Calculations on Ga13Ge2 (space group R-3m) with PBEsol (remark: doubtful) yield an average DOS within approximately ±0.4 eV of the Fermi level of 0.254 states/eV per atom.
With EAM (force field), we obtain for L10 PdNi (remark: without LO-TO splitting) a highest Γ-point phonon frequency of 254 cm^-1.
With LDA, we obtain for a (10-11) slab of melonite (nickel ditelluride) (thickness t = 11.1 Å) a work function of 5.11 eV. As measured, NiTe2 (P-3m1) has a work function of 4.5 eV (single crystal, (0001) face, 300 K, low-energy cutoff in two-photon photoemission).
With PBE, we obtain for W2NbTaO8(010) (space group Cmm2, orthorhombic) (thickness t = 3.5 Å) (remark: doubtful) an average DOS within approximately ±0.2 eV of the Fermi level of 0.191 states/eV per atom.
With HSEsol, we obtain for the (010) surface of InSc2BN4 (space group Cm) (8.6 Å film) (remark: doubtful: the cells may differ in a second way, such as a distortion that only some of them made, so their differences needn't come from the stated change) an ionization potential of 4.67 eV.
With PBE, we obtain for a neutral hydrogen interstitial defect (H_i) in TaSiC2 (space group P3m1, trigonal) (32-atom supercell) an average DOS within approximately ±0.4 eV of the Fermi level of 0.253 states/eV per atom.
Calculations on cadmium incorporated on the cobalt sublattice (Cd_Co) in spherocobaltite (cobalt carbonate) (1/8 substitution) with PBEsol (remark: not the ground state) yield a net magnetic moment of the simulation cell (spin only) of 21 Bohr magnetons and a highest spin magnetic moment among all atomic sites of 2.544 Bohr magnetons.
Calculations on a 2D sheet of BiSbSe2Te (space group R3m, rhombohedral) (3 monolayers) with optB86b-vdW yield an ionization potential of 5.42 eV.